Simulation summary

Task: estimate the r²SCAN+rVV10 result for CsZnSb in P63/mmc.
Answer: D_calc 4.97 g/cm^3, ΔE vs. competing phases -80 meV per atom and E_coh 2.26 eV/atom

Task: estimate the the learned potential PET-MAD (on structures that it relaxed and DFT didn't) result for LiMgAlF6 in P2 (ion: Li, by: vacancy).
Answer: Li vacancy migration barrier from a machine-learned potential 0.53 eV and Em(V_Li) for 3D percolation (MLIP) 2.36 eV

Task: estimate the HSE06 result for Cu2PdO2 in Cmmm.
Answer: calculated bandgap 1.4 eV

Task: estimate the r²SCAN+U result for K2CoPdF6 in P-1.
Answer: V/N 14 A^3/atom

Task: estimate the r2SCAN result for LiVS2 in P-3m1.
Answer: ΔEf -1.4 eV/atom

Task: estimate the HSE06 result for KLiF2 in I41/amd.
Answer: calculated bandgap 8.4 eV

Task: estimate the spin-polarised G0W0 from HSE06 result for AgNiF3 in Cmcm.
Answer: HSE06+G0W0 offset of the lowest empty d level above the conduction band minimum 2.27 eV

Task: estimate the r²SCAN+D4, harmonic result for cadmium hydroxide in P31m.
Answer: r2SCAN-calculated lowest optical vibrational frequency at Γ (minus sign for imaginary modes) 63 cm⁻¹, r2SCAN wavenumber of the highest optical mode at Γ excluding the non-analytical term 3762 cm⁻¹, lowest cell-doubling phonon frequency (r2SCAN, negative if imaginary) 22 cm⁻¹, frequency of the most unstable phonon mode from r2SCAN (negative, or 0 if all modes are stable) -55 cm⁻¹ and highest lattice vibrational frequency from the r2SCAN meta-GGA 3763 cm⁻¹
As measured, Cd(OH)2 (P-3m1) has a highest zone-centre phonon of 3607 cm⁻¹ (powder, infrared absorption).

Task: estimate the Slack's formula on r²SCAN's elastic constants result for NaOsO3 in R-3c.
Answer: lattice thermal conductivity estimated with the Slack equation at 300 K 10.0 W/m-K

Q: What does r2SCAN give for NiMnO3 in P6322?
A: The calculated bandgap is 1.1 eV.
Experimentally, NiMnO3 (rhombohedral, R-3) has a band gap of 2.2 eV (nanostructure, UV-visible absorption).

Task: estimate the r2SCAN result for MnAs8Te in Pc.
Answer: calculated direct gap Eg^dir 0.54 eV

Q: What does r2SCAN give for CuPd2F6 in P42/mnm?
A: The ΔEf is -1.5 eV/atom.

Task: estimate the r2SCAN result for Na2O in P-62m.
Answer: magnetization M 0.0 μB per atom

Q: What does r²SCAN+U give for La2TiVO6 in C2/m?
A: The D_calc is 6.35 g/cm^3 and the ΔE vs. competing phases is 9 meV per atom.

Task: estimate the PBE result for Cs2LiVS4 in Fddd.
Answer: ΔEf -1.2 eV/atom

Task: estimate the HSE06 result for BaSb2N4 in P21.
Answer: calculated direct gap Eg^dir 2.78 eV

Q: What does HSEsol give for Ba3Ge2O4Te3 in R3m?
A: The magnetization M is 0.0 μB per atom.

Q: What does r2SCAN give for La2Ni2In in Cmmm?
A: The D_calc is 7.32 g/cm^3, the ΔE vs. competing phases is -12 meV per atom, the E_coh is 4.37 eV/atom and the DOS at EF is 0.65 per eV per atom.

Q: What does r²SCAN+rVV10 give for Cu2PdBr4 in C2/m?
A: The V/N is 24 A^3/atom.

Task: estimate the PBE result for Re2Os5B4 in R3m.
Answer: ΔEf -0.2 eV/atom

Q: What does r2SCAN give for barium metatantalate in P63/mcm?
A: The D_calc is 7.03 g/cm^3, the ΔE vs. competing phases is 15 meV per atom and the E_coh is 7.16 eV/atom.
In the lab, BaTa2O6 (hexagonal, P6/mmm) shows a density of 7.65 g/cm³ (experimental density).

Q: What does r²SCAN+rVV10 give for Ta2CSe2 in P-3m1?
A: The ΔEf is -0.9 eV/atom.

Task: estimate the r2SCAN result for NbOs2 in P63/mmc.
Answer: D_calc 17.20 g/cm^3, E_coh 7.48 eV/atom and DOS at EF 0.839 per eV per atom

Task: estimate the r²SCAN+rVV10 result for Ti2TaTc2 in I4mm.
Answer: magnetization M 0.0 μB per atom

Q: What does r2SCAN give for RbCoMnS3 in C2221?
A: The ΔEf is -0.9 eV/atom.

Q: What does r2SCAN give for Li2C3Se in P-3m1?
A: The calculated direct gap Eg^dir is 0.11 eV.

Task: estimate the r²SCAN+rVV10 result for Ta2NbS2 in Aem2.
Answer: V/N 18 A^3/atom

Task: estimate the DD-r²SCANH with spin-orbit coupling result for ThHfBr2Cl6 in C2.
Answer: calculated bandgap 4.2 eV

Q: What does PBE give for Be5CN2 in I-4m2?
A: The calculated bandgap is 2.0 eV.

Task: estimate the r2SCAN result for ScMoF6 in Fm-3m.
Answer: D_calc 3.17 g/cm^3, ΔE vs. competing phases 6 meV per atom and E_coh 5.29 eV/atom

Q: What does r2SCAN give for K3FeAs2 in Ibam?
A: The calculated bandgap is 0.7 eV.

Q: What does G0W0 from r²SCAN give for cubic rubidium perchlorate in F-43m (start: r²SCAN)?
A: The smallest direct quasiparticle gap from G0W0 on top of r2SCAN is 9.26 eV and the offset of the smallest direct gap above the band gap in G0W0 starting from r2SCAN is 0.00 eV.